Calculations on InGa3Se4 (Cm) with SevenNet-0+D3(BJ) (machine-learned potential) yield a shear modulus (Hill average) of 14.64 GPa and a Young's modulus (Hill average) of 37.90 GPa.
With MACE-MPA-0 (machine-learned potential), we obtain for Mg2TiGeO6 (R3) a shear modulus (Hill average) of 82.33 GPa, a Young's modulus (Hill average) of 210.4 GPa, a highest zone-centre vibration of the computed cell of 684.2 cm⁻¹, an energy of mixing from MgGeO3 and MgTiO3 in the R-3 structure of 27.67 meV/atom, a Poisson's ratio (Hill average) of 0.278 and a longitudinal speed of sound in a polycrystal of 7.932 km/s.
Calculations on Mg3ZnO4 (Pmmm) with DFT (PBEsol) yield a shear modulus (Hill average) of 107.3 GPa and a Young's modulus (Hill average) of 264.4 GPa.
Calculations on Ag3SbO4 (P-43n) with SevenNet-0 (machine-learned potential) yield a shear modulus (Hill average) of 10.93 GPa, a Young's modulus (Hill average) of 31.25 GPa, an elastic constant C11 of 93.47 GPa, an elastic constant C12 of 63.45 GPa, an elastic constant C44 of 8.83 GPa and a highest zone-centre vibration of the computed cell of 613.5 cm⁻¹.
Calculations on Pd2GeSi (P21/m) with MACE-MPA-0 (machine-learned potential) yield a shear modulus (Hill average) of 49.85 GPa, a Young's modulus (Hill average) of 132.1 GPa, a Poisson's ratio (Hill average) of 0.324, a longitudinal speed of sound in a polycrystal of 4.784 km/s, a transverse speed of sound in a polycrystal of 2.439 km/s and an elastic Debye temperature of 326.1 K.
With DFT (PBEsol), we obtain for Sb2SSeTe (P21/m) (remark: doubtful) a shear modulus (Hill average) of 18.17 GPa, a Young's modulus (Hill average) of 44.76 GPa, a Poisson's ratio (Hill average) of 0.231, a longitudinal speed of sound in a polycrystal of 3.010 km/s, a transverse speed of sound in a polycrystal of 1.779 km/s and an elastic Debye temperature of 193.5 K.
With DFT-LDA, we obtain for SnPb3S4 (Pm-3m) a shear modulus (Hill average) of 33.95 GPa, a Young's modulus (Hill average) of 86.86 GPa, a Poisson's ratio (Hill average) of 0.279, a longitudinal speed of sound in a polycrystal of 3.888 km/s, a transverse speed of sound in a polycrystal of 2.152 km/s and an elastic Debye temperature of 245.5 K.
Calculations on FeCoPd2 (Pmmm) with PET-OMat-S (machine-learned potential) yield a shear modulus (Hill average) of 74.65 GPa, a Young's modulus (Hill average) of 192.1 GPa, a Poisson's ratio (Hill average) of 0.286, a longitudinal speed of sound in a polycrystal of 4.987 km/s, a transverse speed of sound in a polycrystal of 2.728 km/s and an elastic Debye temperature of 379.8 K.
With MACE-MPA-0 (machine-learned potential), we obtain for Sc2AlN3 (C2/m) a shear modulus (Hill average) of 139.8 GPa, a Young's modulus (Hill average) of 345.5 GPa, a Poisson's ratio (Hill average) of 0.236, a longitudinal speed of sound in a polycrystal of 9.853 km/s, a transverse speed of sound in a polycrystal of 5.793 km/s and an elastic Debye temperature of 871.3 K.
Calculations on chalcopyrite cadmium germanium arsenide with DFT-LDA yield a shear modulus (Hill average) of 31.43 GPa, a Young's modulus (Hill average) of 81.17 GPa, an elastic constant C11 of 96.13 GPa, an elastic constant C12 of 50.79 GPa, an elastic constant C13 of 51.16 GPa and an elastic constant C33 of 86.24 GPa. Experimentally, it has a shear modulus of 28 GPa, a Young's modulus of 76 GPa, a C11 of 94.5 GPa (chalcopyrite, single crystal, 290 K, ultrasonic wave velocity), a C12 of 60.5 GPa (single crystal), a C13 of 59.7 GPa (chalcopyrite, single crystal, 290 K, ultrasonic wave velocity) and a C33 of 86.6 GPa (single crystal).
With MACE-MPA-0 (machine-learned potential), we obtain for WFeCo2P2 (Pmn21) a shear modulus (Hill average) of 96.02 GPa and a Young's modulus (Hill average) of 249.9 GPa.
With PBE+D3, we obtain for CaRbF3 (Pm-3m) a shear modulus (Hill average) of 30.04 GPa, a Young's modulus (Hill average) of 75.89 GPa, an elastic constant C11 of 112.9 GPa, an elastic constant C12 of 23.68 GPa, an elastic constant C44 of 22.93 GPa and a Poisson's ratio (Hill average) of 0.263. Experiment gives it a shear modulus of 27.28 GPa (perovskite, 298 K, Hill average of measured single-crystal constants, ultrasonic pulse) and a Poisson's ratio of 0.27 (cubic perovskite, 298 K, Hill average of measured single-crystal elastic constants, ultrasonic pulse).
With PET-OMAD-S (machine-learned potential), we obtain for Cs2GeCS (P-6m2) a shear modulus (Hill average) of 17.33 GPa, a Young's modulus (Hill average) of 44.08 GPa, an elastic constant C11 of 79.95 GPa, an elastic constant C12 of 23.24 GPa, an elastic constant C13 of 3.12 GPa and an elastic constant C33 of 73.87 GPa.
Calculations on CuAgIn2Se4 (I-4) with DFT-LDA yield a shear modulus (Hill average) of 19.46 GPa, a Young's modulus (Hill average) of 53.00 GPa, an energy of mixing from CuInSe2 and AgInSe2 in the I-42d structure of 2.273 meV/atom, a Poisson's ratio (Hill average) of 0.362, a longitudinal speed of sound in a polycrystal of 3.896 km/s and a transverse speed of sound in a polycrystal of 1.812 km/s.
Calculations on SrMgO4 (P21/c) with MACE-MPA-0 (machine-learned potential) yield a shear modulus (Hill average) of 36.50 GPa, a Young's modulus (Hill average) of 97.67 GPa, a highest zone-centre vibration of the computed cell of 871.2 cm⁻¹, a Poisson's ratio (Hill average) of 0.338, a longitudinal speed of sound in a polycrystal of 6.196 km/s and a transverse speed of sound in a polycrystal of 3.066 km/s.
Calculations on Fe2CoNi (Pmmm) with SevenNet-l3i5 (machine-learned potential) yield a shear modulus (Hill average) of 68.76 GPa, a Young's modulus (Hill average) of 186.8 GPa, a Poisson's ratio (Hill average) of 0.359, a longitudinal speed of sound in a polycrystal of 6.121 km/s, a transverse speed of sound in a polycrystal of 2.873 km/s and an elastic Debye temperature of 427.4 K.
With DFT (PBE), we obtain for In4P3As (I212121) a shear modulus (Hill average) of 29.63 GPa and a Young's modulus (Hill average) of 75.68 GPa.
With MACE-MPA-0 (machine-learned potential), we obtain for Ni2GaBi (Pmn21) a shear modulus (Hill average) of 26.92 GPa and a Young's modulus (Hill average) of 73.20 GPa.
Calculations on nantokite (copper(I) chloride) with r2SCAN meta-GGA yield a shear modulus (Hill average) of 9.23 GPa, a Young's modulus (Hill average) of 26.26 GPa, an elastic constant C11 of 64.02 GPa, an elastic constant C12 of 53.35 GPa, an elastic constant C44 of 13.31 GPa and a Poisson's ratio (Hill average) of 0.423. When it is measured, the shear modulus is 8.9 GPa, the Young's modulus is 24.8 GPa, the C11 is 45.4 GPa (single crystal, 300 K), the C12 is 36.3 GPa (cubic, single crystal, 298 K), the C44 is 15.7 GPa (cubic ZnS structure) and the Poisson's ratio is 0.396 (zincblende, Hill average from single-crystal stiffnesses, ultrasonic pulse).
Calculations on 3C-silicon carbide (F-43m) with revPBE yield a shear modulus (Hill average) of 188.3 GPa, a Young's modulus (Hill average) of 435.7 GPa, an elastic constant C11 of 385.2 GPa, an elastic constant C12 of 125.0 GPa, an elastic constant C44 of 241.2 GPa and a Poisson's ratio (Hill average) of 0.157. In experiments on it, the shear modulus is 192 GPa (zinc blende (3C, beta), quoted earlier experiment), the Young's modulus is 450 GPa (polycrystal, CVD, average of commercial grades), the C11 is 395 GPa, the C12 is 146 GPa (β (zincblende)), the C44 is 256 GPa (β, single crystal, 298 K) and the Poisson's ratio is 0.16 (β, cubic, polycrystal, chemical vapor deposited).
Calculations on Bi3SbSeTe5 (Cm) with MACE-MPA-0+D3(BJ) (machine-learned potential) yield a shear modulus (Hill average) of 16.42 GPa, a Young's modulus (Hill average) of 42.58 GPa and a Poisson's ratio (Hill average) of 0.296.
With EAM (force field), we obtain for Pt2Pd3 (C2/m) a shear modulus (Hill average) of 64.17 GPa, a Young's modulus (Hill average) of 178.0 GPa, a highest zone-centre vibration of the computed cell of 201.3 cm⁻¹, a Poisson's ratio (Hill average) of 0.387, a longitudinal speed of sound in a polycrystal of 4.657 km/s and a transverse speed of sound in a polycrystal of 1.999 km/s.
Calculations on Hf3Nb5C8 (Amm2) with PET-MAD-S 1.6 (machine-learned potential) yield a shear modulus (Hill average) of 182.1 GPa, a Young's modulus (Hill average) of 444.1 GPa, a highest zone-centre vibration of the computed cell of 659.2 cm⁻¹, a Poisson's ratio (Hill average) of 0.220, a longitudinal speed of sound in a polycrystal of 7.193 km/s and a transverse speed of sound in a polycrystal of 4.312 km/s.
Calculations on Sb4Se3Te3 (Pm) with PET-OMat-S+D3(BJ) (machine-learned potential) yield a shear modulus (Hill average) of 11.16 GPa, a Young's modulus (Hill average) of 29.48 GPa and a Poisson's ratio (Hill average) of 0.321.